Computed values

In the lab, AgGaGeSe4 (tetragonal) shows a band gap of 2.27 eV. HSE06 gives AgGaGeSe$_{4}$ (I$\bar{4}$) a calculated band gap of 2.20 eV.
MACE-MPA-0 (machine-learned potential) predicts that VSi$_{3}$C$_{4}$ (Cm) has an energy of formation of -0.08 eV/atom.
r2SCAN gives Pt2NiGa (P4/mmm) (+4.5% shear strain between [001] and [100]) a density of states within about 0.2 eV of the Fermi level of 0.460 states/eV per atom, a mean Fermi velocity of 3.709 10⁵ m/s, a spin polarisation near the Fermi level of -51.73 %, a largest spin moment on one atom of 0.712 μB, an energy relative to the unstrained cell of 8.788 meV/atom and a shear stress of 4.539 GPa.
PET-OMAD-S (machine-learned potential) predicts that MgYPdSi$_{2}$ (F222) has a volume of 17.5 Å³/atom.
PET-OMat-S (machine-learned potential) predicts that CdMg3O4 (P-4m2) has a lowest optical phonon at the zone centre (negative if imaginary) of 88.97 cm⁻¹.
HSE12 predicts that Cs$_{2}$La$_{2}$SSe$_{3}$ (P3m1) (+1.5% (0001) biaxial strain, out-of-plane dimension fixed) has a calculated smallest direct gap of 3.734 eV.
In experiments on unstrained Fe3Si (DO3 ordered, Fm-3m), the ordered moment is 1.35 μB (for Fe, polarized neutron diffraction). r2SCAN+rVV10 predicts that Fe3Si (Fm-3m) (-1.2% uniaxial strain along [110]) has a density of states within about 0.2 eV of the Fermi level of 0.716 states/eV per atom, a mean Fermi velocity of 4.080 10⁵ m/s, a spin polarisation near the Fermi level of -41.84 %, a largest spin moment on one atom of 2.653 μB, an energy relative to the unstrained cell of 0.380 meV/atom and a uniaxial stress, positive in tension of -1.086 GPa.
LDA predicts that SnBi4S7 (P-3m1) has a mean electron mass of 0.22 m_e.
PBEsol gives CsAgPbF6 (P312) a volume of 22.3 Å³/atom.
PET-OMat-S (machine-learned potential) gives Nb$_{8}$Cu (I4/mmm) a volume of 17.7 Å³/atom.
HISS predicts that Ge5SnS4Se2 (P-3m1) has a calculated band gap of 0.27 eV.
HSE06 gives YInSiGeO$_{7}$ (P1) a calculated band gap of 5.15 eV.
HSEsol predicts that TiTaWRh (F$\bar{4}$3m) has a mean Fermi velocity of 3.524 10⁵ m/s.
HISS gives AgCuGa$_{2}$Te$_{3}$S (Cm) (ε$_{biax}$ = +3% in the (001) plane) a calculated smallest direct gap of 0.798 eV, an energy relative to the unstrained cell of 10.50 meV/atom and a mean in-plane stress, positive in tension of 2.112 GPa.
RPA@r2SCAN predicts that IrCuZnGa (I$\bar{4}$m2) has an energy of formation of -0.27 eV/atom.
Experimentally, unstrained AlAs (F-43m) has a band gap of 2.2 eV (0 K). evGW0@r2SCAN predicts that aluminum arsenide (AlAs) (ε$_{biax}$ = +1.5% in the (110) plane) has a calculated band gap of 2.15 eV.